{"compound": "TlSbTe2", "space_group": "R-3m", "method": "r²SCAN+rVV10", "bulk modulus [GPa]": 36}
{"compound": "YCoGe", "space_group": "P4/nmm", "method": "r2SCAN", "bulk modulus [GPa]": 89}
{"compound": "Mn₆Cu₃Ga", "space_group": "C2", "method": "r2SCAN", "bulk modulus [GPa]": 101}
{"compound": "Mn3CoSi4", "space_group": "R3", "method": "r2SCAN", "bulk modulus [GPa]": 187}
{"compound": "Ca₂In₅Bi", "space_group": "Pbam", "method": "r2SCAN", "bulk modulus [GPa]": 42}
{"compound": "MnHf₂S₄", "space_group": "Fd3̄m", "method": "r2SCAN", "bulk modulus [GPa]": 91}
{"compound": "Bi₃Ni₃O₁₁", "space_group": "Pn3̄", "method": "r2SCAN", "bulk modulus [GPa]": 176}
{"compound": "HfMo₄C₅", "space_group": "P6₃/mmc", "method": "r2SCAN", "bulk modulus [GPa]": 335}
{"compound": "Mg₂Al₂Se₅", "space_group": "P3̄m1", "method": "r²SCAN+rVV10", "bulk modulus [GPa]": 40}
{"compound": "DyCoGe", "space_group": "Pnma", "method": "r2SCAN", "bulk modulus [GPa]": 95}
{"compound": "MnFeIn2O6", "space_group": "P31m", "method": "r²SCAN+U", "bulk modulus [GPa]": 176}
{"compound": "Nb6Mn6ZnGaSi4", "space_group": "P3", "method": "r2SCAN", "bulk modulus [GPa]": 155}
{"compound": "AlV₃S₆", "space_group": "P1̄", "method": "r2SCAN", "bulk modulus [GPa]": 76}
{"compound": "MnO", "space_group": "Pca2₁", "method": "r²SCAN+U", "bulk modulus [GPa]": 112, "observed": "MnO (Fm-3m): bulk modulus 162 GPa (powder, static compression to 60 GPa)"}
{"compound": "SrAs₃", "space_group": "C2/m", "method": "r²SCAN+rVV10", "bulk modulus [GPa]": 45}
{"compound": "VFeRuGe", "space_group": "F4̄3m", "method": "r2SCAN", "bulk modulus [GPa]": 212}
{"compound": "Cu₂MoO₅", "space_group": "I4₁/a", "method": "r²SCAN+U", "bulk modulus [GPa]": 102}
{"compound": "Co₂N", "space_group": "Cmmm", "method": "PBEsol", "bulk modulus [GPa]": 270}
{"compound": "Mg₃InN₃", "space_group": "P2/m", "method": "r2SCAN", "bulk modulus [GPa]": 120}
{"compound": "LaCrC2", "space_group": "P63/mmc", "method": "r2SCAN", "bulk modulus [GPa]": 123}
{"compound": "RbCoO₂", "space_group": "P1̄", "method": "r²SCAN+U", "bulk modulus [GPa]": 24}
{"compound": "MgBe2S3", "space_group": "Cc", "method": "r2SCAN", "bulk modulus [GPa]": 82}
{"compound": "Ni3(PO4)2", "space_group": "P21/c", "method": "r2SCAN", "bulk modulus [GPa]": 92}
{"compound": "Li₃LaAs₂", "space_group": "P3̄m1", "method": "r²SCAN+rVV10", "bulk modulus [GPa]": 55}